DFT results

compound; symmetry; case; functional; remark; result; experiment
WCo3PtFe3; P-4m2; -; MACE-MPA-0 (machine-learned potential); -; bulk modulus 192 GPa; -
BaCaHfTiO6; I-4; at 7.5 GPa; LDA; -; mean electron mass 2.01 electron masses; -
tetragonal HgZnTe2; P-4m2; +3% biaxial strain in the (110) plane, other dimensions held; PET-OMat-S (machine-learned potential); without LO-TO splitting; top optical phonon 146 cm⁻¹; -
NiAs-type NiSe; -; +2% biaxial strain in the (11-20) plane; LDA; -; "lattice constant a 3.654 Å; lattice constant c 5.141 Å; density 7.865 g/cm³; mean distance to the nearest neighbour 2.433 Å; shortest distance from Ni to its first shell of neighbours 2.433 Å; longest distance from Ni to its first shell of neighbours 2.571 Å"; "unstrained NiSe (NiAs type, P63/mmc): a = 3.667, c = 5.341 Å; unstrained NiSe (hexagonal, P63/mmc): density 7.2 g/cm³ (298 K)"
monoclinic Ta2Nb2VN5; C2/m; at 9 GPa; GGA-PBE; -; volume 10.3 Å³ per atom; -
monoclinic NbVO5; Cm; +2.25% shear strain between [010] and [100]; r²SCAN; -; "energy relative to the unstrained cell 0.498 meV/atom; shear stress 0.552 GPa"; -
monoclinic HfPtS2Se2; P2/m; -; rVV10; -; energy of formation -0.89 eV per atom; -
cubic CsMoIn2F6; Fm-3m; -; mBJ; -; net moment 0.30 μB per atom; -
monoclinic CsRbFe4As4; C2/m; no spin; GGA-PBE; -; calculated band gap 0.00 eV; -
orthorhombic Zn3S2Se; C222; +1.2% uniaxial strain along [010]; GGA-PBE; -; "longest distance from S to its first shell of neighbours 2.423 Å; mean transverse strain -0.318 %"; -
trigonal GaAl7N8; P3m1; -2.25% biaxial strain in the (0001) plane, other dimensions held; GGA-PBE; -; "mean distance to the nearest neighbour 1.877 Å; shortest distance from Al to its first shell of neighbours 1.872 Å; longest distance from Al to its first shell of neighbours 1.893 Å"; -
SnF4; I4/mmm; -0.8% biaxial strain in the (001) plane; PET-OMAD-S+D3(BJ) (machine-learned potential); -; volume 12.9 Å³ per atom; unstrained SnF4 (I4/mmm): volume 13.01 Å³/atom (diffraction)
tetragonal GaScAl2O6; I-42m; -; GGA-PBEsol; -; mean electron mass 0.68 electron masses; -
tetragonal Ba2ZrSnO6; P4/mmm; -2% uniaxial strain along [001]; PET-OMat-S (machine-learned potential); -; "energy relative to the unstrained cell 4.697 meV/atom; uniaxial stress, positive in tension -5.149 GPa"; -
trigonal HfTe2; P-3m1; -; vdW-DF; -; lowest optical phonon at the zone centre (negative if imaginary) 77.84 cm⁻¹; -
monoclinic Na2In2GeS6; Cc; -0.8% uniaxial strain along [001]; HSE06@PBE; -; calculated band gap 3.34 eV; unstrained Na2In2GeS6 (Cc): band gap 3.17 eV (powder, 298 K, UV-vis diffuse reflectance)